BaSnF6 (R-3): theory against experiment

Lattice constant a: calculated: PBE 7.616 Å; r2SCAN 7.386 Å | expt.: 7.428 Å (single crystal, single-crystal X-ray diffraction); 7.428 Å (KOsF6 type)
Lattice constant c: calculated: PBE 7.525 Å; r2SCAN 7.381 Å | expt.: 7.418 Å (single crystal, single-crystal X-ray diffraction)